DFT results

crystal & symmetry & theory & calculated VBM–CBM gap [eV] & experiment \\
\hline
fluorite-type SrCl$_{2}$ & Fm$\bar{3}$m & GW (G0W0@PBE) & 7.71 & band gap 7.5 eV (Cl K and L2) \\
Ag5CuBi2 & Pm & PBE+D3(BJ) & 0.00 & - \\